## O3-type sodium thiochromite
r²SCAN results
largest on-site spin moment: 2.818 Bohr magnetons
measured: ordered moment 3 μB (O3-type layered, rhombohedral, for Cr, quoted experimental value)

## NiFeO2 (P4/mmm, No. 123)
LDA results
largest on-site spin moment: 3.643 Bohr magnetons

## magnesium cobalt sulfide (Fd-3m, No. 227), I dopant on a S site (IS), 1 in 16
rSCAN results
largest on-site spin moment: 0.447 Bohr magnetons

## CdCl2-type manganous chloride
rev-vdW-DF2 results
remark: not the ground state
largest on-site spin moment: 4.435 Bohr magnetons

## CrTaN2 (P3m1, No. 156)
HSE06 results
largest on-site spin moment: 2.493 Bohr magnetons

## NiFeBeSi, (110) slab, about 8 Å thick, with Ga for the outermost Be
PBEsol results
remark: doubtful
largest on-site spin moment: 0.260 Bohr magnetons

## BiI3-type iron trichloride
HSE06 results
remark: not the ground state
largest on-site spin moment: 4.121 Bohr magnetons
measured: ordered moment 4.3 μB (for Fe, 4.2 K)

## Rb2NaCoF6 (Fm-3m)
r²SCAN results
largest on-site spin moment: 3.210 Bohr magnetons

## MnMg3O4 (Pm-3m, No. 221)
LDA results
largest on-site spin moment: 4.584 Bohr magnetons

## V3Al3C4O4 (Pm, No. 6)
HSEsol results
largest on-site spin moment: 1.286 Bohr magnetons

## NbTaO5 (Pmm2, No. 25), N dopant on an O site (NO) (site 3 of 6), 10% N
PBEsol results
remark: doubtful
largest on-site spin moment: 0.608 Bohr magnetons

## indium(II) telluride, Cd dopant on an In site (CdIn) in a sheet, 1 in 18
r2SCAN+D3(BJ) results
largest on-site spin moment: 0.083 Bohr magnetons